According to DFT (PBE), Se substituting for Cl in tetragonal CsTlClI in P4mm (doped with 25% selenium) (remark: doubtful) has an average distance from the dopant atom to the nearest neighboring atom of 2.684 Å.
At the HSE06 hybrid DFT level, layered LiRhO2 shows a calculated band gap of 3.31 eV.
According to DFT (PBEsol), the (001) surface of cubic gold diantimonide in Pa-3 (10.0 Å thick film) has a work function of 4.32 eV.
At the rVV10 level, a freestanding sheet of monoclinic AgBP2S6 in C2 (N = 3 layers) shows an ionization potential (IP) of 5.82 eV.
According to r2SCAN meta-GGA, alpha-platinum dioxide in P-3m1 has a calculated band gap of 1.59 eV. Experiment gives PtO2 (P-3m1) a band gap of 1.3 eV (film, optical).
At the SevenNet-l3i5 (machine-learned potential) level, a neutral vacant Pt site (next to 1 Ir, 2 Ni, 1 Pt and 6 Si) in monoclinic IrPt2Ni5Si8 in Pm (32-atom supercell, elemental reference states) shows an energy of formation of 1.89 eV.
At the revPBE level, monoclinic Cd3Zn3Se3Te2S in Cm shows a volume of 29.2 Å3/atom.
At the SevenNet-l3i5 (machine-learned potential) level, the (110) surface of NaAgO in F-43m (4.0 Å film) shows a γ_surf of 0.40 J m⁻².
According to DFT (PBE), the (001) surface of orthorhombic iron diantimonide in Pnnm (4.7 Å thick film) (remark: doubtful) has a near-Fermi-level density of states (DOS, window half-width ≈ 0.2 eV) of 1.103 states/eV per atom.
At the PBE+D4 level, the (11-20) surface of rhombohedral Na2ClBr in R-3m (15.9 Å thick film) shows an ionization potential (IP) of 6.03 eV.
According to DFT (PBEsol), the (100) surface of tetragonal strontium lanthanum gallate in I4mm (3.8 Å thick film) has an ionization potential (IP) of 4.64 eV.
At the DFT (PBEsol) level, the (11-20) surface of NbMoN2 in P-6m2 (7.3 Å film) shows a γ_surf of 2.02 J m⁻².
According to DFT (PBEsol), trigonal Cd6Se2STe3 in P31m has an isotropic shear modulus μ (Hill approximation) of 14.19 GPa, a Young's modulus E in the Hill approximation of 38.64 GPa, a largest normal-mode wavenumber at the simulation cell's Brillouin-zone center of 260.5 1/cm, a mixing energy relative to Cd2STe and Cd2SeTe in the P3m1 structure of -1.124 meV atom⁻¹, a ν_VRH of 0.361 and a polycrystalline longitudinal elastic wave velocity vl of 3.394 km s⁻¹.
At the DFT (PBE) level, tetragonal HfAgGa2 in P4/mmm shows a near-Fermi-level density of states (DOS, window half-width ≈ 0.4 eV) of 0.351 states/eV per atom.
At the DFT (PBEsol) level, monoclinic Cr3Fe4 in C2/m shows a volume of 11.0 Å3/atom.
According to DFT (PBE), the (11-20) surface of trigonal CdHgS2 in P3m1 (8.3 Å thick film) has an electron affinity (EA) of 4.51 eV.
At the DFT-LDA level, trigonal Mg2CdZnO4 in P3m1 shows an orientationally averaged effective hole mass (harmonic average) of 1.123 m_e, an isotropic shear modulus μ (Hill approximation) of 35.44 GPa, a Young's modulus E in the Hill approximation of 97.44 GPa, an elastic constant C11 of 176.4 GPa and an elastic constant C12 of 103.8 GPa.
According to RPBE, the (010) surface of monoclinic iridium ditelluride in C2/m (6.0 Å thick film) has a work function of 4.78 eV. When IrTe2 (P-3m1) is measured, the work function is 5.3 eV (single crystal, (001) face, 298 K, photoemission secondary-electron edge).
According to DFT (PBE), N substituting for C (site 2 of 2) in hexagonal rubidium graphite in P6/mmm (doped with 4.17% nitrogen) has a near-Fermi-level density of states (DOS, window half-width ≈ 0.4 eV) of 0.212 states/eV per atom.
At the DFT (PBEsol) level, the (11-20) surface of trigonal GaAl2As3 in P3m1 (8.0 Å thick film) shows an ionization potential (IP) of 5.27 eV.
According to DFT (PBEsol), neutral In on the Al site in orthorhombic ScIn2AlN4 in Cmmm (32-atom supercell, elemental reference states) has an energy of formation of 2.35 eV.
At the HSEsol level, orthorhombic HfPbSi2O8 in Cmm2 shows a calculated band gap of 2.30 eV.
According to DFT (PBEsol), the (100) surface of Zn5S3Se2 in C2 (8.6 Å film) has a mean distance to the closest neighbouring atom of 2.261 Å, a z_max − z_min of the slab's atomic positions of 8.467 Å and a minimum distance between any two atoms of 2.130 Å.
At the MACE-MPA-0 (machine-learned potential) level, a neutral vacant Si site (site 4 of 10) in monoclinic GeSi5 in Cm (supercell of 36 atoms, under germanium-rich conditions) shows an energy of formation of 2.20 eV.